1. β-potassium bismuth disulfide(11-20) slab, 6.1 Å thick film: DFT (PBEsol) theoretical electronic band gap 0.79 eV [experiment: bulk KBiS2 (R-3m): band gap = 1.55 eV (powder, diffuse reflectance)]
2. orthorhombic lead tin tetrafluoride [C222₁], Al on the Sn site, 1/4 substitution: DFT (PBEsol) lattice constant a 7.227 angstrom, unit cell dimension b 7.298 angstrom, c-axis lattice parameter 7.807 angstrom, average distance from the dopant site to its 4 nearest neighbors 1.706 angstrom, relative change in volume per atom -2.229 %
3. HfPtS2Se2 [Pm], sheet, 1 layer: r²SCAN+D3(BJ) theoretical electronic band gap 0.82 eV
4. vacancy-ordered double perovskite cesium hexachloroplatinate(IV) [Fm-3m], neutral Pt-site vacancy, 36-site supercell: DFT (PBEsol) mean radial shift ⟨Δr⟩ of the defect's first neighbours (negative if inward) -0.065 angstrom, largest atomic shift in the host crystal 1.157 angstrom
5. aluminium arsenide, Cd on the Al site, 1/27 substitution: DFT (PBE) (remark: doubtful) net spin magnetisation per cell 0.211 Bohr magnetons, largest on-site spin moment 0.013 Bohr magnetons
6. trigonal ordered CdBeS₁.₅Te₀.₅ [P3m1]: MACE-MPA-0 (machine-learned potential) V/N 21.6 Å³ per atom
7. monoclinic ordered Al₀.₅In₀.₂₅Ga₀.₂₅P [Pm]: SCAN V/N 21.5 Å³ per atom
8. monoclinic PtPdTe₂S₂ [Pm]: r²SCAN+D3(BJ) average DOS within approximately ±0.4 eV of the Fermi level 0.329 states/eV per atom
9. rhombohedral ordered Ge₀.₇₅Si₀.₂₅ [R-3m], neutral Si-site vacancy, 72-atom cell, Si-rich growth conditions: DFT (LDA) (remark: doubtful: it includes the strain energy of another functional's geometry) energy of formation 2.65 eV
10. CdSb-type zinc monoantimonide(100) slab, 9.4 Å thick film: DFT (PBE) conduction band minimum below the vacuum level 3.95 eV
11. trigonal Hf₅TiN₆ [P-3m1], Ta on the Hf site (site 2 of 3), 1/20 substitution: DFT (PBEsol) (remark: doubtful: it includes the strain energy of another functional's geometry) substitution energy 1.66 eV
12. MgAg2Cd [Fm-3m], (110) surface, 9.3 Å film: DFT (LDA) (remark: doubtful) average DOS within approximately ±0.2 eV of the Fermi level 0.340 states/eV per atom
13. triclinic ordered Ge₀.₁₂₅Si₀.₈₇₅ [P1], Co on the Si site (site 3 of 7), 1/28 substitution: LAK (remark: doubtful: it includes the strain energy of another functional's geometry) substitution energy 2.60 eV
14. Sn3S5Se [P3m1], P substituting for S (site 1 of 5), 1 in 20: LAK net spin magnetisation per cell 1 Bohr magnetons, largest on-site spin moment 0.292 Bohr magnetons
15. orthorhombic TaTiRu₂(100) slab [Pmma], 4.4 Å thick film: DFT (PBEsol) surface formation energy 2.42 J/m²
16. SnPtS2Se2 [C2/m]: PBE+D3(BJ) (remark: doubtful: the gap is so narrow that the bands may be inverted) electron effective mass m* 0.43 m_0